First-principles data

We ran PET-OMAD-S (machine-learned potential) on BaRuIrAs2 (space group I-4m2) and found that its min. optical phonon freq. at Γ (imag. as negative) is 75.52 1/cm.

We ran rMGGAC on SrTaO2 (space group C2/m) and found that its N(E) within ~0.4 eV of EF is 0.490 states/eV per atom.

We ran r²SCAN on Cs₃TaO₂S₂ (space group #44) (at 2 GPa) and found that its unit-cell edge length a is 6.650 Å, its cell length b is 10.45 Å, its c is 7.062 Å, its density is 4.574 g cm⁻³, its average nearest-neighbor distance is 2.412 Å and its smallest first-neighbour distance of oxygen is 1.804 Å.

We ran MACE-MPA-0 (machine-learned potential) on NiV₂O₆ (space group #12) and found that its mean atomic volume is 14 Å³/atom. In experiments on NiV2O6 (P-1), the volume is 10.88 Å³/atom (diffraction).

When Be₂Zn₃CdSe₂S₂Te₂ (space group #1) is calculated with r²SCAN, the density is 4.980 g cm⁻³, the average nearest-neighbor distance is 2.322 Å, the unit-cell edge length a is 6.886 Å, the cell length b is 6.889 Å, the c is 6.891 Å and the average distance between Se and its 4 nearest neighbours is 2.444 Å.

When rocksalt CaO is calculated with rVV10, the ω_max(Γ) of the simulation cell is 387.2 1/cm.

When YIr₂B₂C (space group #139) is calculated with GGA-PBEsol, the N(E) within ~0.2 eV of EF is 0.324 states/eV per atom, the polycrystalline shear modulus in the Voigt-Reuss-Hill approximation is 66.14 GPa, the Hill Young's modulus EH is 182.0 GPa, the single-crystal elastic constant C11 is 361.4 GPa, the single-crystal elastic constant C12 is 191.6 GPa and the single-crystal elastic constant C13 is 186.9 GPa.

We ran HSE on In₂GaBP₄ (space group #25) and found that its calculated smallest direct gap is 1.469 eV.

We ran GGA-PBEsol on SrNb₂Ir₂ (space group #139) and found that its N(E) within ~0.2 eV of EF is 0.492 states/eV per atom, its polycrystalline shear modulus in the Voigt-Reuss-Hill approximation is 57.49 GPa, its Hill Young's modulus EH is 152.6 GPa, its single-crystal elastic constant C11 is 243.3 GPa, its single-crystal elastic constant C12 is 119.8 GPa and its single-crystal elastic constant C13 is 104.0 GPa.

When SrMg3Pd2 (space group P6/mmm) is calculated with PET-OMat-S (machine-learned potential), the mean atomic volume is 22 Å³/atom.

We ran SOGGA on TiTa2Ru (space group Immm) and found that its N(E) within ~0.2 eV of EF is 0.584 states/eV per atom and its avg. Fermi velocity vF is 5.110 10⁵ m/s.

When In₂Sb₂S₃Se₃ (space group #160) is calculated with DFT-LDA, the directionally averaged hole effective mass (harmonic mean) is 0.422 m_0.

When AlGa₃PAs₂Sb (space group #1) is calculated with GGA-PBEsol, the mean atomic volume is 23 Å³/atom.

We ran SevenNet-l3i5 (machine-learned potential) on SrLi₂O₂ (space group #141) and found that its formation enthalpy is -2.0 eV atom⁻¹.

When MoRh3Ga2 (space group P4/mmm) is calculated with r²SCAN, the min. optical phonon freq. at Γ (imag. as negative) is 91.51 1/cm.

We ran r²SCAN0 on MgCd₂Zn₂S₅ (space group #160) and found that its calculated bandgap energy is 3.7 eV.

When Ni₆Zn₂N (space group #123) is calculated with GGA-PBEsol, the mean atomic volume is 11 Å³/atom.

When Na₂Ni₃Se₄ (space group #69) is calculated with MACE-MPA-0 (machine-learned potential), the mean atomic volume is 20 Å³/atom.

When CaSn₂Te₃ (space group #71) is calculated with HLE17 (remark: doubtful), the effective mass of electrons is 0.16 m_0.

When CuAg₄In₃ (space group #187) is calculated with HSEsol, the mean atomic volume is 19 Å³/atom.

We ran BEEF-vdW on SnBeSe2 (space group P63mc) and found that its formation enthalpy is -0.5 eV atom⁻¹.

We ran optB88-vdW on TiV₃Ru₄ (space group #123) and found that its N(E) within ~0.2 eV of EF is 1.353 states/eV per atom.

We ran GGA-PBEsol on Be₄SO₃ (space group #38) and found that its relative permittivity εr (electronic contribution, averaged over directions) is 3.945 and its long-wavelength index of refraction (isotropic average) is 1.986.

When GePtO₄ (space group #10) is calculated with GGA-PBEsol, the formation enthalpy is -1.1 eV atom⁻¹.

We ran GGA-PBEsol on K₂In₂As₂O (space group #12) and found that its effective mass of electrons is 0.13 m_0.

We ran GGA-PBEsol on Nb₂Ti₂C₃ (space group #160) (remark: without LO-TO splitting) and found that its highest-frequency Γ mode without LO–TO splitting is 661 1/cm.

We ran MACE-MPA-0 (machine-learned potential) on LuZr₃N₄ (space group #65) and found that its min. optical phonon freq. at Γ (imag. as negative) is 123.6 1/cm.

When LiO₂Cl (space group #63) (at 2 GPa) is calculated with HSE06+D3, the min. optical phonon freq. at Γ (imag. as negative) is 47.66 1/cm.

We ran N12 on Tl3OI (space group Pm-3m) and found that its formation enthalpy is -0.4 eV atom⁻¹.

When ZrRh₅ (space group #10) is calculated with GGA-PBEsol, the N(E) within ~0.4 eV of EF is 1.089 states/eV per atom.

We ran GGA-PBEsol on NbNS (space group Immm) and found that its mean atomic volume is 14 Å³/atom.

We ran HSE on Ac₂YTl₃Te₆ (space group #12) (+2% biaxial strain in the (010) plane) and found that its calculated bandgap energy is 1.8 eV.